Simulation summary

BaLiNdTe₃ [Cmcm, orthorhombic] by DFT-PBE → volume 34 Å³/atom
CoWCl7 [P42/mmc] by r2SCAN+rVV10 → largest atomic moment 2.49 μB, magnetisation 0.00 T, lead of parallel spins over the best other order -9 meV per magnetic atom
BN₄U₅ [I4/m, tetragonal] by DFT-r2SCAN → formation energy -1.1 eV/atom
Ag₄RbSb₂ [R3̄m, rhombohedral] by DFT-r2SCAN → magnetic moment 0.0 μB/atom
AuBaGdSe₃ [Cmcm, orthorhombic] by r2SCAN+rVV10 → shear modulus 26 GPa, Young's modulus 67 GPa
AsCoMn [P4/nmm, tetragonal] by DFT-PBE → theoretical band gap 0.0 eV
BaReO3 [C2/m] by DFT-r2SCAN → density 7.19 g/cm³, energy above competing phases -15 meV/atom, cohesive energy 5.98 eV/atom
CoPS [Pca2₁, orthorhombic] by DD-r2SCANH → excess of the least direct gap over the band gap by DD-r2SCANH 0.43 eV
Co₂Se₄Zn [C2/m, monoclinic] by DFT-r2SCAN → volume 18 Å³/atom
As₂O₃ [Fdd2, orthorhombic] by PET-MAD, harmonic (on a structure that the potential relaxed and DFT didn't) → lowest optical phonon at Γ (negative if imaginary) by a learned potential -8 cm⁻¹, highest phonon at Γ without the LO shift by a learned potential 813 cm⁻¹, lowest phonon among the waves that double the cell (negative if imaginary) by a learned potential -8 cm⁻¹, most imaginary phonon (negative, or 0 if there is none) by a learned potential -12 cm⁻¹, top of the phonon spectrum by a learned potential 814 cm⁻¹ [measured: As2O3 (P21/c): highest zone-centre phonon 814 cm⁻¹ (Raman)]
Cs2FeH5 [C2/m] by DFT-r2SCAN → volume 18 Å³/atom
BaLi₂O₄Ti [Ama2, orthorhombic] by DFT-HSE06 → theoretical least direct gap 6.14 eV
EuWON2 [P4/mmm] by DFT-r2SCAN → largest atomic moment 6.58 μB, magnetisation 1.23 T, size of the spin polarisation at Fermi level 81 %, lead of parallel spins over the best other order 10 meV per magnetic atom
CaO₁₀U₃ [P1, triclinic] by DFT-r2SCAN → bulk modulus 55 GPa
Cd₂LuNbO₆ [R3, rhombohedral] by r2SCANh → magnetic moment 0.0 μB/atom
Nb₄O₁₅Rb₅V [P1, triclinic] by r2SCAN+rVV10 → volume 15 Å³/atom
ScRhTe [F-43m] by DFT-PBE → formation energy -1.1 eV/atom
O₄Pb₂Pt [Pbam, orthorhombic] by DFT-r2SCAN → density 9.67 g/cm³, cohesive energy 4.26 eV/atom
NaLiSnS3 [Cc] by DFT-HSE06 → theoretical least direct gap 3.15 eV
AgTcO(PO4) [C2/c] by DFT-r2SCAN → volume 12 Å³/atom
Ruddlesden-Popper Ba2SnO4 [I4/mmm] by DFT-PBE → volume 17 Å³/atom [measured: volume 16.17 Å³/atom (diffraction)]
Ca₃O₁₂Ru₂Tc₂ [P1, triclinic] by DFT-r2SCAN → volume 12 Å³/atom
ordered CsSn₀.₅Ge₀.₅Cl₃ [Fm3̄m, cubic] by DFT-HSE06 → theoretical band gap 1.5 eV
AlHSe [I2₁2₁2₁, orthorhombic] by r2SCAN+rVV10 → volume 20 Å³/atom